1. BaSrNb2O6 in No. 225, P = 7.5 GPa: DFT (PBEsol) volume 13 Å³/atom
2. ZnCoP2O7 in No. 1: DFT (PBEsol) largest spin moment on one atom 2.499 μB
3. Ti2InP in P63/mmc: r2SCAN meta-GGA density 5.536 g/cm³, mean distance to the nearest neighbour 2.537 Å, lattice constant a 3.411 Å, lattice constant c 14.38 Å, mean distance from the P site to its 6 nearest neighbours 2.388 Å
4. BeZn3S4 in No. 38: SevenNet-0 (machine-learned potential) lowest optical phonon at the zone centre (negative if imaginary) 77.92 cm⁻¹
5. NbSi2 (niobium disilicide) in No. 63: SG4 volume 15 Å³/atom; vs observed: NbSi2 (P6222): volume = 14.60 Å³/atom (diffraction)
6. tetragonal iron disilicide, (001) biaxial strain, ε = -1.6%: DFT-LDA lowest optical phonon at the zone centre (negative if imaginary) 239.8 cm⁻¹
7. CoNi5 in No. 123: r²SCAN-L net magnetic moment 0.8 μB/atom
8. LiAlTe2 (lithium aluminum ditelluride) in No. 156: PET-OMAD-S (machine-learned potential) highest zone-centre vibration of the computed cell 355.9 cm⁻¹